DFT results

## Zr8Ru2N5 [P-3m1, trigonal]
r2SCAN meta-GGA results
remark: the magnetic order is undecided
highest magnetic moment on any atom: 0.17 μB
saturation magnetisation μ_0M_s: 0.02 T
abs((N_↑ − N_↓)/(N_↑ + N_↓)) at EF: 3 %
ferromagnetic stabilization energy relative to the lowest competing magnetic order: 0.0 meV per magnetic atom

## V [Im-3m], no spin
r2SCAN meta-GGA results
crystallographic density Dx: 6.38 g/cc
cohesion energy: 4.67 eV atom⁻¹
N(EF): 1.67 per eV per atom
experiment: V (Im-3m): cohesive energy = 514.2 kJ/mol (enthalpy of atomization); V (bcc, Im-3m): density = 6.11 g/cm³

## K2Sr8Te9(113) [P2/m, monoclinic]
r2SCAN+rVV10 results
remark: about 0.4 eV more on a face of like energy
electron affinity (semilocal DFT): 2.95 eV
IE (semilocal DFT): 4.38 eV

## CaZrP2(10-14) [R-3m, rhombohedral], slab: large
r2SCAN meta-GGA results
ΔE_F* (r2SCAN): -0.84 eV

## AcNbO4 [I41/a, tetragonal]
DD-r2SCANH with spin-orbit coupling results
minimum direct energy gap less the fundamental gap with the dielectric-dependent hybrid DD-r²SCANH: 0.07 eV

## LaZr35 [P-6m2, hexagonal]
DFT (PBEsol) results
average volume per atom: 23 Å3/atom

## Mn2Co11Pt7 [P-1, triclinic]
r2SCAN meta-GGA results
highest magnetic moment on any atom: 3.77 μB
saturation magnetisation μ_0M_s: 1.42 T
abs((N_↑ − N_↓)/(N_↑ + N_↓)) at EF: 52 %
ferromagnetic stabilization energy relative to the lowest competing magnetic order: 18 meV per magnetic atom

## Cs4PbSnGe2 [I-4, tetragonal]
HSE06 hybrid DFT results
theoretical E_gap: 1.2 eV

## Zr3TiO(111) [Pm-3m, cubic]
r2SCAN+rVV10 results
surface energy γ: 2.1 J/m^2

## HfTa2B2C2 [P-6m2, hexagonal]
DFT (PBEsol) results
E_form: -0.8 eV atom⁻¹

## AlTe [R3m]
HSE06+D3 results
theoretical minimum direct band gap: 2.49 eV
theoretical band gap with SOC: 1.08 eV
crystallographic density Dx: 4.38 g/cc
decomposition energy (negative if stable): 16 meV/atom

## EuMgHg10Se4S8(1-10) [P1, triclinic]
r2SCAN+rVV10 results
surface energy γ: 0.4 J/m^2

## InAlO3 [R3c, rhombohedral]
r2SCAN meta-GGA results
E_form: -2.5 eV atom⁻¹

## Sc2TiO5 [Pnma, orthorhombic]
r2SCAN meta-GGA results
net spin moment: 0.0 μB/atom

## Tl4Au3Te4(100) [C2/m, monoclinic]
r2SCAN+rVV10 results
work function: 3.4 eV

## Sc5MgCu4 [P4/m], (111) surface
r2SCAN meta-GGA results
work function: 3.6 eV

## AlSiS3 [P-1, triclinic]
optB86b-vdW results
average volume per atom: 22 Å3/atom

## Ca3CdO4 [Pm-3m], Na on Ca's site
the study of a defect (r2SCAN, against HSE06's band edges) results
defect formation energy E_f (EF at midgap, most favorable chemical potentials): -0.20 eV

## Hf8InSi8Sb4Te4 [Cmmm, orthorhombic]
r2SCAN+rVV10 results
shear modulus G: 43 GPa
Young's modulus: 105 GPa

## K2AuAs [Cmcm, orthorhombic]
HSE06 hybrid DFT results
theoretical minimum direct band gap: 1.58 eV
theoretical band gap with SOC: 1.44 eV

## La10C2O3N5 [C2/m, monoclinic]
r2SCAN+rVV10 results
E_form: -1.8 eV atom⁻¹

## SrLaAlO4 (strontium lanthanum aluminate) [I4mm, tetragonal]
HSE06 hybrid DFT results
theoretical E_gap: 4.6 eV

## Ag2HgSnTe4 [P-42m]
r2SCAN+rVV10 results
remark: with most of the surface rearranged
area-weighted mean surface energy from the Wulff construction: 0.25 J/m^2
surface area fraction of the dominant form on the equilibrium crystal shape: 56 %
Wulff shape flatness: 1.34
elongation of the Wulff polyhedron: 1
equilibrium morphology sphericity: 0.82
formation energy E_f of 5 nm NPs: -0.044 eV atom⁻¹

## W4BeB4 [Amm2], (113) surface
r2SCAN meta-GGA results
surface energy γ: 2.8 J/m^2

## Be2Al3As3Te2(100) [Imm2, orthorhombic]
RPBE results
remark: on (100), with the saddle 0.30 eV below the gas
activation barrier Ea for dissociating gaseous NH3 on the surface, calculated with the RPBE functional: 0.00 eV

## Pb2UO5 [C2/c, monoclinic]
DD-r2SCANH with spin-orbit coupling results
theoretical E_gap: 3.3 eV

## Sr3EuSn12O16 [P-6, hexagonal]
r2SCANh results
average volume per atom: 18 Å3/atom

## Sr8Bi3SbO18 [P-1, triclinic]
HSE06 hybrid DFT results
theoretical minimum direct band gap: 2.16 eV
theoretical band gap with SOC: 2.11 eV

## ZrCl2 (zirconium dichloride) [P-1, triclinic]
r2SCAN+rVV10 results
average volume per atom: 24 Å3/atom
experiment: ZrCl2 (R3m): volume = 21.33 Å³/atom (diffraction)

## TiSn4Ge3O12 [I-42d, tetragonal]
DD-RSH-CAM with spin-orbit coupling results
theoretical Eg^dir − Eg (DD-RSH-CAM): 0.00 eV

## RbGaC9Te2(001) [Fmmm, orthorhombic]
r2SCAN+rVV10 results
surface energy γ: 0.1 J/m^2

## Sr5Pb3F [I4/mcm, tetragonal]
r2SCAN meta-GGA results
contribution of {001} to the surface area of the equilibrium crystal shape (ECS): 0.0 %